At the PBEsol level, Cu3Au-type VPt₃ (pressure: 3 GPa) shows a volume of 14.3 Å³ per atom. Experiment gives VPt3 (Pm-3m) at ambient pressure a volume of 14.49 Å³/atom (diffraction).